First-principles data

| formula | symmetry | case | theory | result | observed |
|---|---|---|---|---|---|
| TiHgK2Te4 | #121 | - | DFT (PBE) | lattice constant a 8.858 Å; lattice constant c 7.065 Å; density 5.015 g/cm³; mean distance to the nearest neighbour 2.909 Å; shortest distance from K to its first shell of neighbours 3.533 Å; longest distance from K to its first shell of neighbours 3.822 Å | - |
| Cu3Co5 | #187 | +2.4% biaxial strain in the (0001) plane | DFT (PBE) | lattice constant a 2.575 Å; lattice constant c 16.32 Å; density 8.595 g/cm³; mean distance to the nearest neighbour 2.504 Å; shortest distance from Cu to its first shell of neighbours 2.568 Å; longest distance from Cu to its first shell of neighbours 2.579 Å | - |
| NiMnInAl | #123 | +1% biaxial strain in the (001) plane | DFT (PBE) | lattice constant a 2.955 Å; lattice constant c 13.49 Å; density 7.204 g/cm³; mean distance to the nearest neighbour 2.627 Å; shortest distance from Mn to its first shell of neighbours 2.633 Å; longest distance from Mn to its first shell of neighbours 3.024 Å | - |
| Zn3CdS2Se2 | #160 | +1.2% biaxial strain in the (11-20) plane | DFT (r2SCAN) | lattice constant a 4.014 Å; lattice constant c 39.76 Å; density 4.816 g/cm³; mean distance to the nearest neighbour 2.407 Å; shortest distance from S to its first shell of neighbours 2.340 Å; longest distance from S to its first shell of neighbours 2.517 Å | - |
| ordered PbS0.25Se0.75 | #25 | - | DFT (PBEsol) | lattice constant a 4.276 Å; lattice constant b 12.10 Å; lattice constant c 4.277 Å; density 8.241 g/cm³; mean distance to the nearest neighbour 2.992 Å | - |
| Ni2Pd2GeSi3 | #6 | -0.5% biaxial strain in the (001) plane | DFT (PBEsol) | lattice constant a 5.367 Å; lattice constant b 3.388 Å; lattice constant c 5.939 Å; density 7.490 g/cm³; mean distance to the nearest neighbour 2.343 Å; shortest distance from Ge to its first shell of neighbours 2.327 Å | - |
| TaBa2ScO6 | #25 | - | DFT (PBEsol) | lattice constant a 4.084 Å; lattice constant b 8.274 Å; lattice constant c 4.091 Å; density 7.167 g/cm³; mean distance to the nearest neighbour 2.155 Å | - |
| Pd3Ge | #221 | - | DFT (PBE) | lattice constant a 3.932 Å; density 10.71 g/cm³; mean distance to the nearest neighbour 2.780 Å | - |
| Al2GaScN4 | #111 | +0.8% biaxial strain in the (001) plane | DFT (PBEsol) | lattice constant a 4.547 Å; lattice constant c 4.517 Å; density 3.994 g/cm³; mean distance to the nearest neighbour 1.942 Å; shortest distance from N to its first shell of neighbours 1.917 Å; longest distance from N to its first shell of neighbours 2.055 Å | - |
| NbTaK2O6 | #99 | - | DFT (r2SCAN) | lattice constant a 3.983 Å; lattice constant c 8.086 Å; density 5.800 g/cm³; mean distance to the nearest neighbour 2.109 Å | - |
| PtSnZr2Se8 | - | atomically thin sheet | DFT (LDA) | lattice constant a 7.405 Å; lattice constant b 12.68 Å; mean distance to the nearest neighbour 2.561 Å; height between the outermost atoms 3.224 Å; shortest distance from Pt to its first shell of neighbours 2.503 Å; longest distance from Pt to its first shell of neighbours 2.543 Å | - |
| AlIn2P2As | #156 | at 2 GPa | DFT (PBE) | lattice constant a 4.120 Å; lattice constant c 10.07 Å; density 4.413 g/cm³; mean distance to the nearest neighbour 2.470 Å; shortest distance from Al to its first shell of neighbours 2.353 Å; longest distance from Al to its first shell of neighbours 2.496 Å | - |
| LuSi2 | P6/mmm | - | DFT (PBE) | lattice constant a 4.096 Å; lattice constant c 3.784 Å; density 6.980 g/cm³; mean distance to the nearest neighbour 2.586 Å; shortest distance from Lu to its first shell of neighbours 3.029 Å; longest distance from Lu to its first shell of neighbours 3.029 Å | a = 3.75, c = 4.05 Å (diffraction); LuSi2 (phase not stated): density 7.8 g/cm³ (X-ray) |
| hcp elemental rhodium | #194 | -1% uniaxial strain along [0001] | DFT (PBE) | lattice constant a 2.733 Å; lattice constant c 4.341 Å; density 12.17 g/cm³; mean distance to the nearest neighbour 2.683 Å; shortest distance from Rh to its first shell of neighbours 2.683 Å; longest distance from Rh to its first shell of neighbours 2.733 Å | unstrained Rh (Fm-3m): density 12.44 g/cm³ (at STP) |
| B2 NiAl | Pm-3m | - | DFT (PBE) | lattice constant a 2.894 Å; density 5.872 g/cm³; mean distance to the nearest neighbour 2.506 Å | a = 2.89 Å (β, CsCl type, 298 K), density 5.9 g/cm³ (B2, approximate) |
| Mo2Si5C7 | #160 | +3% biaxial strain in the (0001) plane | DFT (PBEsol) | lattice constant a 3.184 Å; lattice constant c 54.80 Å; density 4.311 g/cm³; mean distance to the nearest neighbour 1.924 Å; shortest distance from Si to its first shell of neighbours 1.888 Å; longest distance from Si to its first shell of neighbours 1.935 Å | - |
| W5Mo | Cmmm | - | DFT (PBE) | lattice constant a 3.180 Å; lattice constant b 4.512 Å; lattice constant c 13.45 Å; density 17.47 g/cm³; mean distance to the nearest neighbour 2.747 Å; shortest distance from Mo to its first shell of neighbours 2.742 Å | - |
| AlAuO2 | #166 | - | DFT (PBE) | lattice constant a 2.868 Å; lattice constant c 19.05 Å; density 9.395 g/cm³; mean distance to the nearest neighbour 2.129 Å | - |
| NbVSe4 | #14 | no spin | DFT (PBEsol) | lattice constant a 6.495 Å; lattice constant b 6.373 Å; lattice constant c 6.491 Å; density 6.441 g/cm³; mean distance to the nearest neighbour 2.468 Å | - |
| BiSrSi2 | #123 | at 0.5 GPa | DFT (r2SCAN) | lattice constant a 4.696 Å; lattice constant c 4.412 Å; density 6.019 g/cm³; mean distance to the nearest neighbour 3.222 Å; mean distance from the Bi site to its 12 nearest neighbours 3.255 Å | - |
| ZrWSeTe3 | #156 | -1.5% uniaxial strain along [1-100] | rev-vdW-DF2 | lattice constant a 3.620 Å; lattice constant c 13.81 Å; density 7.725 g/cm³; mean distance to the nearest neighbour 2.744 Å; shortest distance from Te to its first shell of neighbours 2.747 Å; longest distance from Te to its first shell of neighbours 2.931 Å | - |
| Mo2O3S3 | #12 | - | DFT (PBEsol) | lattice constant a 8.463 Å; lattice constant b 9.337 Å; lattice constant c 3.761 Å; density 3.756 g/cm³; mean distance to the nearest neighbour 2.047 Å; β of the conventional cell 90.03 ° | - |
| Ni2HfTiO6 | R3 | +1.6% biaxial strain in the (0001) plane | DFT (r2SCAN) | lattice constant a 5.244 Å; lattice constant c 13.57 Å; density 6.777 g/cm³; mean distance to the nearest neighbour 1.981 Å; shortest distance from Ni to its first shell of neighbours 2.046 Å; longest distance from Ni to its first shell of neighbours 2.154 Å | - |
| MgSnO2 | #99 | at 4 GPa | r2SCAN+D3(BJ) | lattice constant a 3.772 Å; lattice constant c 4.273 Å; density 4.780 g/cm³; mean distance to the nearest neighbour 2.022 Å; shortest distance from Mg to its first shell of neighbours 1.975 Å; longest distance from Mg to its first shell of neighbours 1.975 Å | - |